Computed values

Q: What does WC give for cubic Laves phase ScAl2 (+3% biaxial strain in the (001) plane)?
A: The V/N is 18.7 Å^3/atom.

As measured, C (P63/mmc) has a volume of 8.82 Å³/atom (diffraction).
Task: estimate the DFT (LDA) result for graphite (carbon) (P63/mmc).
Answer: V/N 8.5 Å^3/atom

Q: What does rSCAN give for WPdGe (P-62m)?
A: The V/N is 15.0 Å^3/atom.

Q: What does DFT (PBEsol) give for ZrCo2NiGe4 (Pm)?
A: The V/N is 14.5 Å^3/atom.